| Formula | Symmetry | System | Theory | Remark | Volume [Å³ per atom] | expt. |
|---|---|---|---|---|---|---|
| HfWCo2 | P4/mmm | - | WC | - | 13.8 | - |
| gallium monoarsenide | - | ε_[110] = +1%, uniaxial | GFN1-xTB (tight binding) | - | 24.2 | unstrained GaAs (F-43m): volume = 22.59 Å³/atom (diffraction) |
| BaSrCoNiO5 | Pmmm | at a pressure of 8 GPa | LDA | - | 11.5 | - |
| LiH2N | I-4 | - | PBE+D3 | - | 7.7 | volume = 8.15 Å³/atom (diffraction) |
| wurtzite magnesium monoxide | - | - | r2SCAN+SOC | - | 11.7 | MgO (Fm-3m): volume = 9.35 Å³/atom (300 K, diffraction) |
| KNaPdF4 | Fmm2 | - | r2SCAN | - | 15.9 | - |
| elemental ruthenium | - | at a pressure of 8 GPa | PET-OMAD-S (machine-learned potential) | - | 13.0 | Ru (P63/mmc) at ambient pressure: volume = 13.57 Å³/atom (diffraction) |
| yttrium orthotantalate | Pmn21 | - | PET-OMAD-S (machine-learned potential) | - | 21.7 | YTaO4 (P2/c): volume = 12.25 Å³/atom (diffraction) |
| Nb4AlC3 | P63/mmc | at a pressure of 4 GPa | PBE | - | 12.9 | - |
| La2Co2O3Se2 | I4/mmm | spins ferromagnetic | PBEsol | - | 16.0 | La2Co2O3Se2 (I4/mmm): volume = 16.84 Å³/atom (300 K, diffraction) |
| ordered Cd0.5Zn0.5Se | P3m1 | - | PBE | - | 26.5 | - |
| SnGe4SeTe4 | Cm | - | PBEsol | - | 26.2 | - |
| VReS2Se2 | P-6m2 | - | LDA | doubtful | 17.5 | - |
| ScInN2 | C2/m | +4.5% biaxial strain in the (001) plane | PBEsol | - | 12.6 | - |
| Y2TaNbO8 | P2 | ε_[010] = -3%, uniaxial | PBE | - | 12.3 | - |
| ilmenite-type manganese metastannate | - | at a pressure of 6 GPa | PBEsol | - | 11.5 | MnSnO3 (R-3) at ambient pressure: volume = 12.02 Å³/atom (diffraction) |